{"formula": "NbO₆Pb₂Sc", "sg": "Amm2", "xc": "LDA+U", "atomic volume [Å³ per atom]": 13.4}
{"formula": "LuNi₅", "sg": "P6/mmm", "case": "-1.2% (112̄0) biaxial strain", "experiment": "unstrained LuNi5 (P6/mmm): volume 13.39 Å³/atom (diffraction)", "xc": "PBEsol", "atomic volume [Å³ per atom]": 12.6}
{"formula": "rutile O₂W", "sg": "P4₂/mnm", "experiment": "O2W (P21/c): volume 11.09 Å³/atom (diffraction)", "xc": "LAK", "atomic volume [Å³ per atom]": 11.2}
{"formula": "ordered Si₀.₀₆₂₅Ge₀.₉₃₇₅", "sg": "P3m1", "xc": "Tersoff (force field)", "atomic volume [Å³ per atom]": 22.5}